First-principles data

[WC] LiAg3In2Cl6 [C2]: calculated VBM–CBM gap = 2.1 eV
[PET-OMat-S+D3(BJ) (machine-learned potential)] ZnIn₂S₂Se₂ [P1], P = 6 GPa: mean atomic volume = 22 Å³/atom
[HSE06] SrSiAs2 [I-42d]: directionally averaged hole effective mass (harmonic mean) = 0.287 m_0
[LDA] Sc2TiGaC [P4/mmm] (remark: doubtful: it includes the strain energy of another functional's geometry): formation energy = -0.7 eV/atom
[PBEsol] ordered ScTe₁.₇₅Se₀.₂₅ [Cm]: compression modulus = 60 GPa
[HSE06] ordered Zn₀.₅Hg₀.₅O [C2/c], -3% equibiaxial strain in (001): calculated E_g (direct) = 2.309 eV
[PBEsol] CaCu₂Ga₃ [P6/mmm]: wavenumber of the lowest-lying optical phonon at the Brillouin zone centre (negative if imaginary) = 65.26 cm-1, phonon resistivity ρ_ph perpendicular to c at room temperature = 11.72 uOhm cm, c-axis ρ_e-ph at room temperature = 9.164 uOhm cm, total EPC strength λ = 0.354, conduction-electron mean free path at room temperature = 12.73 nm
[r2SCAN] Nb6MoPt [Pm-3]: mean atomic volume = 17 Å³/atom
[r2SCAN] Cu₂MnSnOSe₃ [Cm] (remark: without LO-TO splitting): ω_max(Γ) = 481 cm-1
[r2SCAN] Ru₃Si₂ [P3̄m1]: ρ(300 K) = 28 uOhm cm
[rVV10] TaPt2Se2S3Te [Cm]: mean atomic volume = 22 Å³/atom
[MACE-MPA-0 (machine-learned potential)] MnCo3 [Pm-3m]: wavenumber of the lowest-lying optical phonon at the Brillouin zone centre (negative if imaginary) = 150.7 cm-1
[PBEsol+U] Li2BaTiO4 [I-42m]: directionally averaged hole effective mass (harmonic mean) = 1.277 m_0, shear modulus (VRH average) = 32.36 GPa, Hill Young's modulus E_H = 85.48 GPa, elastic stiffness coefficient c11 = 143.9 GPa, elastic stiffness coefficient c12 = 62.10 GPa
[PBEsol] Ge₅SSe₂Te₂ [R3m], -1% equibiaxial strain in (0001): elastic strain energy = 1.526 meV per atom, average in-plane stress (σ_xx + σ_yy)/2 (tensile > 0) = -1.096 GPa
[HSE06] BaAgBSe₃ [C2/m], P = 6 GPa: mean atomic volume = 23 Å³/atom
[PET-OMat-S (machine-learned potential)] Au₃Pd₂In [P6̄m2]: compression modulus = 120 GPa
[PBEsol] CaLaPd₂As₂ [P3̄m1]: compression modulus = 86 GPa
[HSE06] ScBiS₃ [R3c]: lattice parameter a = 6.828 Å, c-axis lattice parameter = 17.81 Å, ρ = 4.852 g/cm³, average nearest-neighbor distance = 2.592 Å, shortest bond length from Sc to its first coordination sphere = 2.555 Å, distance from scandium to the furthest atom in its first coordination sphere = 2.625 Å
[PET-OMat-S (machine-learned potential)] In₃AlP₂As₂ [R3m]: mean atomic volume = 26 Å³/atom
[PBEsol] TlInBr₃ [R3]: static dielectric constant κ = 15
[HSE06] SrThF6 [R-3]: formation energy = -4.2 eV/atom
[PBEsol] GeS2 [Fdd2]: wavenumber of the lowest-lying optical phonon at the Brillouin zone centre (negative if imaginary) = 29.17 cm-1
[r2SCAN] NbMoCN [R3m], P = 10 GPa: mean atomic volume = 10 Å³/atom
[vdW-DF3-opt2] BaCa₂PSb [P4mm]: average electron effective mass = 0.47 m_0
[HSE06] BeCd6SeTe6 [R3m]: mean atomic volume = 33 Å³/atom
[PBEsol] La₄Ga₂N [I4/mmm]: mean atomic volume = 27 Å³/atom
[r2SCAN] BaSrTiSeS₃ [P2₁]: calculated VBM–CBM gap = 2.4 eV
[PBEsol] TiNb₂C₂ [Immm]: mean atomic volume = 13 Å³/atom
[r2SCAN] Fe₆SnPb₅ [Imm2]: ρ = 10.22 g/cm³, average nearest-neighbor distance = 2.724 Å, lattice parameter a = 5.475 Å, b lattice parameter = 9.322 Å, c-axis lattice parameter = 9.486 Å, mean Sn–neighbor distance (6 nearest neighbors) = 2.772 Å
[LC-ωPBE] ZrRu₂Si [Fm3̄m], P = 1.5 GPa: calculated VBM–CBM gap = 5.2 eV
[RPA@r2SCAN] alpha-LiAlO₂: formation energy = -3.1 eV/atom [measured: LiAlO2 (P41212): formation enthalpy = -1190 kJ/mol (298 K, Kubaschewski's thermochemical tables)]
[r2SCANh] ordered Sn₀.₅Ge₀.₅Se₂ [C2], uniaxially strained by -3% along [100]: calculated E_g (direct) = 2.415 eV, elastic strain energy = 1.186 meV per atom, longitudinal stress in uniaxial tension (+) or compression (−) = -0.430 GPa